DFT results

Formula & Symmetry & Case & experiment & Method & Volume per atom [Å³ per atom] \\
\hline
KAg2NbS4 & I-42m & - & - & GGA-PBE & 26.0 \\
NiPdPt₂Co₂ & No. 12 & at p = 6 GPa & - & GGA-PBE & 13.0 \\
SnGe₂Sb₂Te₆ & No. 160 & - & - & rev-vdW-DF2 & 30.9 \\
Al₇SrBaGe & No. 99 & - & - & PET-OMat-S (machine-learned potential) & 22.9 \\
HfSeN₂S & No. 119 & - & - & PET-MAD-S 1.6 (machine-learned potential) & 15.6 \\
Sn₂GeC & No. 6 & - & - & WC & 21.0 \\
Al₂Ga₄P₅As & No. 8 & biaxially strained by +1% in the (001) plane & - & GFN1-xTB (tight binding) & 22.5 \\
ordered Zr₀.₂₅Ti₀.₇₅O₂ & No. 8 & at p = 5 GPa & - & r2SCAN meta-GGA & 12.3 \\
CrBe₂ & No. 227 & at p = 9 GPa & - & r2SCAN meta-GGA & 8.3 \\
La2O2Te & I4/mmm & +1% biaxial strain in the (001) plane & unstrained La2O2Te (I4/mmm): volume 22.26 Å³/atom (diffraction) & PET-OMat-S (machine-learned potential) & 23.0 \\
Ti₆ZrN₇ & No. 166 & -0.75% uniaxial strain parallel to [11̄00] & - & PET-OMAD-S (machine-learned potential) & 9.6 \\
tetranickel nitride & No. 221 & - & - & GGA-PBEsol & 9.9 \\
ordered W₀.₂₅Mo₀.₇₅Se₂ & No. 187 & - & - & rev-vdW-DF2 & 20.5 \\
ordered Mg₀.₅Zn₀.₅O & No. 115 & - & - & DFT-LDA & 11.3 \\
sodium fluoride & No. 216 & - & NaF (Fm-3m): volume 12.44 Å³/atom (303 K, diffraction) & PET-MAD-S 1.6 (machine-learned potential) & 16.3 \\
In₃NAs₂ & No. 156 & - & - & SevenNet-l3i5 (machine-learned potential) & 24.4 \\
rutile magnesium fluoride & - & initial symmetry Pnnm & volume 10.88 Å³/atom (diffraction) & PET-MAD-S 1.6 (machine-learned potential) & 10.8 \\
TaTiCa₂O₆ & No. 123 & at p = 12 GPa & - & GGA-PBEsol & 11.5 \\
Ca2CoTe3O9 & P-1 & - & - & PBE+U & 16.2 \\
GeBiSbS₄ & No. 119 & - & - & DFT-LDA & 22.7 \\
NbZrBa₂O₆ & No. 123 & - & - & PET-MAD-S 1.6 (machine-learned potential) & 14.3 \\
Sn₂AuCu₂In & No. 107 & - & - & GGA-PBEsol & 19.1 \\
WC-type NbN & P-6m2 & at 3 GPa & NbN (P-6m2) at ambient pressure: volume 10.44 Å³/atom (diffraction) & r2SCAN meta-GGA & 10.8 \\
Ga₂In₂As₃Sb & No. 160 & +0.75% uniaxial strain parallel to [0001] & - & GFN1-xTB (tight binding) & 26.7 \\
2H-tungsten ditelluride & - & - & - & DFT-LDA & 24.4 \\
rutile titanium dioxide & - & - & volume 10.38 Å³/atom (diffraction) & GGA-PBE & 10.7 \\
Ge₂SiC & No. 8 & - & - & PET-MAD-S 1.6 (machine-learned potential) & 16.0 \\
GaBN₂ & No. 156 & - & - & GGA-PBEsol & 8.6 \\
AuSbSn₂ & No. 164 & - & - & GGA-PBEsol & 25.9 \\
Zn₃Hg₂CdSe₆ & No. 8 & - & - & SevenNet-l3i5+D3(BJ) (machine-learned potential) & 25.9 \\
Ta3WMo2 & Amm2 & -2.25% uniaxial strain along [010] & - & GGA-PBEsol & 16.3 \\
PdSe2 & Pa-3 & - & PdSe2 (Pbca): volume 21.20 Å³/atom (diffraction) & DFT-LDA & 18.9 \\